{"formula": "ordered Si0.375Ge0.625", "sg": "P-43m, #215", "case": "under biaxial strain of -0.5% in the (001) plane", "xc": "Tersoff (force field)", "volume [Å3/atom]": 21.5}
{"formula": "ordered W0.25Mo0.75", "sg": "R-3m, #166", "case": "uniaxially strained by -2.4% along [1-100]", "xc": "GGA-PBE", "volume [Å3/atom]": 15.8}
{"formula": "rubidium-intercalated graphite (RbC8)", "case": "uniaxially strained by -2.25% along [010]", "xc": "PET-OMAD-S (machine-learned potential)", "energy relative to the unstrained structure [meV per atom]": 12.44, "tension-positive uniaxial stress [GPa]": -13.34}
{"formula": "LaScAl2O6", "sg": "P4/mmm, #123", "case": "pressurized to 15 GPa", "xc": "PET-OMat-S (machine-learned potential)", "volume [Å3/atom]": 9.7}
{"formula": "gallium(III) arsenide", "case": "under biaxial strain of +1% in the (110) plane", "xc": "GGA-PBE", "volume [Å3/atom]": 24.3, "experiment": "unstrained GaAs (F-43m): volume = 22.59 Å³/atom (diffraction)"}
{"formula": "ordered PbZr0.5Ti0.5O3", "sg": "P4/mmm, #123", "case": "pressurized to 7.5 GPa", "xc": "r2SCAN+rVV10", "hole effective mass (harmonic mean over directions) [mₑ]": 0.441}
{"formula": "cinnabar-phase cadmium(II) telluride", "case": "under biaxial strain of -1.5% in the (0001) plane", "xc": "MACE-MPA-0 (machine-learned potential)", "energy relative to the unstrained structure [meV per atom]": 2.408, "average in-plane stress (σxx + σyy)/2 (tensile > 0) [GPa]": -0.814}
{"formula": "tantalum(IV) telluride", "sg": "P63/mmc, #194", "xc": "GGA-PBEsol", "average DOS within approximately ±0.4 eV of the Fermi level [states/eV per atom]": 0.578}